DFT-PBEsol predicts that GeSSe (space group Cc) (-1% uniaxial strain along [001]) has a calculated smallest direct gap of 1.989 eV.

WC predicts that a two-dimensional crystal of GeTe (+2% equibiaxial in-plane strain) has an electron affinity of 3.49 eV.

DFT-PBEsol gives CuZn4As3 (space group P-6m2) a formation energy of 0.12 eV/atom.

DFT-PBE predicts that trigonal WTi$_{3}$N$_{4}$ (space group P$\bar{3}$m1, No. 164) has a density of states within about 0.2 eV of the Fermi level of 0.593 states/eV per atom.

DFT-PBE gives trigonal MoNb$_{2}$N$_{3}$ (space group P$\bar{3}$m1, No. 164) a volume of 10.6 Å³/atom.

r2SCAN+D3(BJ) predicts that trigonal ordered AlSe$_{0.75}$S$_{0.25}$ (space group P3m1, No. 156) has a formation energy of -0.87 eV/atom.

DFT (r2SCAN) gives orthorhombic ordered GaP$_{0.5}$Sb$_{0.5}$ (space group Ima2, No. 46) a formation energy of -0.30 eV/atom.

PET-MAD-S 1.6 (machine-learned potential) gives Al4GaInN6 (space group Cm) a volume of 11.4 Å³/atom.

When unstrained FeF3 (R-3c) is measured, the volume is 12.98 Å³/atom (diffraction). PBE+U gives cubic FeF$_{3}$ (space group Pm$\bar{3}$m, No. 221) (ε$_{biax}$ = +1.6% in the (001) plane) a volume of 15.1 Å³/atom.

DFT (r2SCAN) predicts that WSnSe4 (space group P3m1) (remark: doubtful: it includes the strain energy of another functional's geometry) has a formation energy of -0.28 eV/atom.

SevenNet-l3i5+D3(BJ) (machine-learned potential) predicts that tetragonal ZnSn$_{3}$O$_{4}$ (space group I4mm, No. 107) has a lowest optical phonon at the zone centre (negative if imaginary) of 76.75 cm⁻¹.

DFT (r2SCAN) gives Hf3Bi (space group P63/mmc) a density of states within about 0.2 eV of the Fermi level of 1.168 states/eV per atom.